DFT results

At the r2SCAN meta-GGA level, Fe<sub>3</sub>Cu (space group P4/mmm) (in the Fe<sub>3</sub>Ir lattice) shows a bulk modulus B of 112 GPa.

According to rev-vdW-DF2, Hf<sub>2</sub>Sn<sub>3</sub>S<sub>2</sub>Se<sub>8</sub> (space group P3m1) has a calculated VBM–CBM gap of 0.43 eV.

At the HSE06+D3(BJ) level, 1T-titanium(IV) telluride ((11-20) plane strained biaxially by -2%) shows a calculated VBM–CBM gap of 0.00 eV. In experiments on unstrained TiTe2 (P-3m1), the band gap is 0 eV (metallic, no gap).

According to SOGGA, Zr2CdAl (space group P4/mmm) has a formation energy from the elements of -0.34 eV per atom.

According to r2SCAN meta-GGA, Sn5STe4 (space group Imm2) (+3% biaxial strain in the (100) plane) has a V/N of 33.1 Å^3/atom.

According to SevenNet-0 (machine-learned potential), MnWP<sub>2</sub> (space group P6<sub>3</sub>/mmc) (remark: without LO-TO splitting) has a maximum zone-center phonon frequency (no LO-TO splitting) of 395 cm-1.

According to rMS-RPBEl, Ni<sub>7</sub>Ga (space group I4/mmm) has a density of states within about 0.2 eV of the Fermi energy of 0.989 states/eV per atom, a spin polarisation of the electronic states near the Fermi level of -57.01 % and a maximum local spin moment of 0.671 μ_B.

According to PET-OMat-S (machine-learned potential), Ta2Ni12AlGa (space group I4/mmm) has an isotropic shear modulus μ (Hill approximation) of 100.7 GPa, a polycrystalline Young's modulus (Hill) of 259.3 GPa, a c<sub>11</sub> of 350.3 GPa, a c<sub>12</sub> of 109.7 GPa, a c<sub>13</sub> of 156.9 GPa and a c<sub>33</sub> of 286.9 GPa.